compound; space group; theory; result; lab value
CsKNa2Te2; P4mm; r2SCAN+rVV10; mean atomic volume 37.3 Å³/atom; -
monoclinic sodium metaborate; P2_1/c, No. 14; DFT-r2SCAN; mean atomic volume 12.8 Å³/atom; NaBO2 (R-3c): volume 11.08 Å³/atom (diffraction)
monoclinic ScO(CO2)(OH); C2/m, No. 12; DFT-r2SCAN; mean atomic volume 12.9 Å³/atom; -
hexagonal ZrMoC2; P6_3/mmc, No. 194; PBEsol, fully quasi-harmonic; mean linear thermal expansion coefficient at 300 K (full QHA, PBEsol) 4.5 ppm/K; -
rhombohedral cadmium cyanamide; R-3m, No. 166; DD-r2SCANH with spin-orbit coupling; lowest direct band-to-band transition energy minus band gap in DD-r2SCANH 0.00 eV; -
SrSn2As2; R-3m; DFT-HSE06; mean atomic volume 28.0 Å³/atom; volume 27.27 Å³/atom (diffraction)
orthorhombic LiNb2O4Br3; Cmm2, No. 35; r2SCAN+rVV10; net magnetic moment μ 0.00 μB per atom; -
trigonal Cs3Rb(TeO3)2; P321, No. 150; r2SCAN+rVV10; E_form -1.67 eV/atom; -